Simulation summary

Q: What does HSE06 give for Mg3Au2Cu in Cmmm (remark: without LO-TO splitting)?
A: The top optical phonon is 273 cm⁻¹.

Task: estimate the PBEsol result for hexagonal ZnMgO₂ in P6̄m2 (pressure: 3 GPa).
Answer: calculated smallest direct gap 1.978 eV
When ZnMgO2 (alloy, P63mc) is measured, the band gap is 4.5 eV (film).

Q: What does r2SCAN give for tetragonal Zn₆CuMn in P4/mmm ((001)-plane biaxial strain: -2%)?
A: The strain normal to the (001) plane is 4.429 %.

Q: What does HISS give for trigonal Pt₂ZrS₂Te₄ in P3m1 ((0001)-plane biaxial strain: +1.5%)?
A: The density of states within about 0.2 eV of the Fermi level is 0.225 states/eV per atom.

Q: What does r2SCAN give for monoclinic Al₆Cu₃Sc₂Hf in C2/m?
A: The mean distance from Hf to its 12 nearest neighbours is 2.827 Å and the mean distance from Sc to its 12 nearest neighbours is 2.830 Å.

Task: estimate the PBEsol result for rhombohedral Al₃Ga₂P₅ in R3m (pressure: 1 GPa) (remark: without LO-TO splitting).
Answer: top optical phonon 467 cm⁻¹

Task: estimate the WC result for body-centered cubic V.
Answer: density of states within about 0.4 eV of the Fermi level 1.677 states/eV per atom

Q: What does HSE06 give for orthorhombic NbTaSi in Fmmm?
A: The density of states within about 0.2 eV of the Fermi level is 0.403 states/eV per atom.

Task: estimate the r²SCAN+rVV10 result for rhombohedral CuV₃Ta₂ in R3̄m.
Answer: energy of formation 0.0 eV per atom

Task: estimate the r2SCAN result for monoclinic SnHfGe₂O₈ in P2/m (remark: without LO-TO splitting).
Answer: top optical phonon 819 cm⁻¹

Q: What does HSE06 give for cubic SnTi₃ in Pm3̄m ((001)-plane biaxial strain: +1.6%) (remark: without LO-TO splitting)?
A: The top optical phonon is 270 cm⁻¹.

Task: estimate the optB88-vdW result for LaNiPdAs2 in F222 (remark: doubtful: it includes the strain energy of another functional's geometry).
Answer: energy of mixing from LaNi2As2 and LaPd2As2 in the I4/mmm structure 43.27 meV/atom

Task: estimate the HSE06 result for tetragonal VTaSi₂As₂ in P4mm.
Answer: calculated band gap 0.0 eV

Q: What does HSE06 give for orthorhombic Li₂Se in Fdd2 (remark: without LO-TO splitting)?
A: The top optical phonon is 427 cm⁻¹.

Q: What does PBEsol give for cubic AlIrRuHf in F4̄3m (remark: without LO-TO splitting)?
A: The top optical phonon is 287 cm⁻¹.

Task: estimate the LDA result for trigonal TlCaO₆Cl in P312.
Answer: lowest optical phonon at the zone centre (negative if imaginary) -53.29 cm⁻¹

Task: estimate the PBEsol result for rhombohedral In₂O₃ in R3m (remark: without LO-TO splitting).
Answer: top optical phonon 592 cm⁻¹
When In2O3 (cubic bixbyite, Ia-3) is measured, the highest zone-centre phonon is 636.2 cm⁻¹ (single crystal, 10 K, Raman spectroscopy).

Task: estimate the HISS result for MgCd2Se3 in Cmc21 (+2% biaxial strain in the (001) plane).
Answer: calculated smallest direct gap 2.541 eV, energy relative to the unstrained cell 5.979 meV/atom and mean in-plane stress, positive in tension 1.701 GPa

Task: estimate the evGW0@r²SCAN result for orthorhombic B₅N₃PAs in Imm2 (pressure: 8 GPa).
Answer: calculated band gap 1.3 eV

Task: estimate the HSE06 result for tetragonal AgTiZr in I4mm.
Answer: volume 19 Å³ per atom

Q: What does r2SCAN give for tetragonal GaCuBr₄ in I4̄ (remark: doubtful: two programs disagree under PBEsol)?
A: The lattice constant a is 5.796 Å.

Task: estimate the PET-OMat-S (machine-learned potential) result for orthorhombic CdSc₂ in Cmcm.
Answer: volume 23 Å³ per atom

Task: estimate the rMS-RPBEl result for cubic Si₄GeC₃ in P4̄3m ((001)-plane biaxial strain: -0.8%).
Answer: volume 13 Å³ per atom

Task: estimate the LDA result for orthorhombic TaHfSi in Ima2.
Answer: density of states within about 0.2 eV of the Fermi level 0.527 states/eV per atom and energy relative to the P4/nmm structure 10.30 meV/atom